DFT results

compound & space group & case & experiment & method & computed electronic band gap [eV] \\
\hline
Co3Ga & Pm-3m & ε_biax = -1% in the (001) plane & - & PBEsol+DMFT & 0.00 \\
NiO & R-3m & - & band gap 4.0 eV (powder, O K-edge x-ray emission and absorption) & HSE06 & 4.65 \\